DFT results

Within DFT-PBEsol, YBS3 (space group C2/m, No. 12) ((001) in-plane biaxial strain of +2.25%, no out-of-plane cell relaxation) (remark: without LO-TO splitting) is found to have a highest zone-center phonon frequency of 658 cm⁻¹. NbTiSc2Ge2 (space group P-4m2, No. 115) was studied in MACE-MPA-0 (machine-learned potential) (remark: without LO-TO splitting), where its highest zone-center phonon frequency equals 256 cm⁻¹. Within hybrid DFT (HSE06), AlCd2CuS4 (space group I-4, No. 82) (remark: without LO-TO splitting) is found to have a highest zone-center phonon frequency of 437 cm⁻¹. Within DFT (r2SCAN), Al3InZn (space group Cm, No. 8) (remark: without LO-TO splitting) is found to have a highest zone-center phonon frequency of 343 cm⁻¹. Ag3Zr6TiHf2 (space group Cmmm, No. 65) (+1.5% (001) biaxial strain) was studied in SevenNet-l3i5 (machine-learned potential) (remark: without LO-TO splitting), where its highest zone-center phonon frequency equals 196 cm⁻¹. Within PET-OMat-S (machine-learned potential), Pt3Te2 (space group R32, No. 155) (remark: without LO-TO splitting) is found to have a highest zone-center phonon frequency of 168 cm⁻¹. Within DFT (r2SCAN), Pb4SSe2Te (space group R3m, No. 160) (under an applied pressure of 1.5 GPa) (remark: without LO-TO splitting) is found to have a highest zone-center phonon frequency of 205 cm⁻¹. kotulskite (PdTe) (space group P63/mmc) was studied in HSE12 (remark: without LO-TO splitting), where its highest zone-center phonon frequency equals 183 cm⁻¹. Within DFT-PBEsol, KNa2SbO4 (space group I-42m) (remark: doubtful: two programs disagree under PBEsol; without LO-TO splitting) is found to have a highest zone-center phonon frequency of 707 cm⁻¹. Within DFT-PBEsol, Al3Ga2Se8 (space group C2/m, No. 12) (remark: without LO-TO splitting) is found to have a highest zone-center phonon frequency of 337 cm⁻¹. Within hybrid DFT (HSE06), Cu6Mg2B (space group Fm-3m, No. 225) (remark: without LO-TO splitting) is found to have a highest zone-center phonon frequency of 553 cm⁻¹. Within DFT-PBEsol, C11b Cr2Al (space group I4/mmm) (+2% uniaxial strain along [100]) (remark: without LO-TO splitting) is found to have a highest zone-center phonon frequency of 392 cm⁻¹. ZrSc2ZnN4 (space group I-4, No. 82) was studied in SevenNet-0+D3(BJ) (machine-learned potential) (remark: without LO-TO splitting), where its highest zone-center phonon frequency equals 676 cm⁻¹. Within r²SCAN+D3(BJ), MoW3S3Se5 (space group P3m1, No. 156) ((0001) in-plane biaxial strain of +2%, no out-of-plane cell relaxation) (remark: without LO-TO splitting) is found to have a highest zone-center phonon frequency of 413 cm⁻¹. Cd2NF (space group I41/amd, No. 141) was studied in DFT-PBEsol (remark: without LO-TO splitting), where its highest zone-center phonon frequency equals 416 cm⁻¹. Within DFT (r2SCAN), AlAgS2 (space group P3m1, No. 156) (+1% (10-10) biaxial strain) (remark: without LO-TO splitting) is found to have a highest zone-center phonon frequency of 440 cm⁻¹. CoIrZrMg (space group F-43m, No. 216) (-1.5% (110) biaxial strain) was studied in DFT (r2SCAN) (remark: without LO-TO splitting), where its highest zone-center phonon frequency equals 329 cm⁻¹. Within PET-OMat-S+D3(BJ) (machine-learned potential), ZrK3NaSe4 (space group P-43m, No. 215) (remark: without LO-TO splitting) is found to have a highest zone-center phonon frequency of 258 cm⁻¹. W3Se4Te2 (space group P-3m1, No. 164) was studied in rVV10 (remark: without LO-TO splitting), where its highest zone-center phonon frequency equals 249 cm⁻¹. Measurements on ZnTe (F-43m) find a highest zone-centre phonon of 176.8 cm⁻¹ (inelastic neutron scattering at room temperature). ZnTe (space group R3m, No. 160) was studied in DFT (r2SCAN) (remark: without LO-TO splitting), where its highest zone-center phonon frequency equals 200 cm⁻¹. Within DFT-PBEsol, Fe3Ni3Sb2As (space group P-6) (remark: not the ground state; without LO-TO splitting) is found to have a highest zone-center phonon frequency of 306 cm⁻¹. Sn2AlMgBa (space group I-4m2, No. 119) was studied in DFT (r2SCAN) (remark: without LO-TO splitting), where its highest zone-center phonon frequency equals 245 cm⁻¹. Within DFT (r2SCAN), B2PSb (space group R3m, No. 160) (under an applied pressure of 4 GPa) (remark: without LO-TO splitting) is found to have a highest zone-center phonon frequency of 794 cm⁻¹. Within r²SCAN+rVV10, InGeSbSe4 (space group R3m) (+4.5% shear strain between [11-20] and [0001]) (remark: without LO-TO splitting) is found to have a highest zone-center phonon frequency of 220 cm⁻¹. Within BEEF-vdW, InBiO2S (space group P4mm, No. 99) (remark: without LO-TO splitting) is found to have a highest zone-center phonon frequency of 491 cm⁻¹. Within DFT (r2SCAN), Ge5C (space group P-6m2) (on the lattice of Si5C) (remark: without LO-TO splitting) is found to have a highest zone-center phonon frequency of 710 cm⁻¹. Within PET-OMat-S (machine-learned potential), Co3Hf (space group Pm-3m, No. 221) (remark: without LO-TO splitting) is found to have a highest zone-center phonon frequency of 235 cm⁻¹. Within hybrid DFT (HSE06), NbTl2RbSe4 (space group I-42m, No. 121) (under an applied pressure of 1 GPa) (remark: without LO-TO splitting) is found to have a highest zone-center phonon frequency of 320 cm⁻¹. Within hybrid DFT (HSE06), Pd2AuLa (space group R3m, No. 160) (remark: without LO-TO splitting) is found to have a highest zone-center phonon frequency of 181 cm⁻¹. Within hybrid DFT (HSE06), HgCd2SeTe2 (space group Cm, No. 8) (+1.12% shear, axes [001] and [010]) (remark: without LO-TO splitting) is found to have a highest zone-center phonon frequency of 172 cm⁻¹. In the lab, unstrained SnO2 (rutile, P42/mnm) shows a highest zone-centre phonon of 779.2 cm⁻¹ (powder, Raman). Within rigid-ion Morse (force field), tetragonal rutile SnO2 (-0.75% (100) biaxial strain) (remark: without LO-TO splitting) is found to have a highest zone-center phonon frequency of 864 cm⁻¹. Within hybrid DFT (HSE06), Co3ScB2 (space group P6/mmm, No. 191) (+3% axial strain along [11-20] at fixed cross-section) (remark: without LO-TO splitting) is found to have a highest zone-center phonon frequency of 636 cm⁻¹.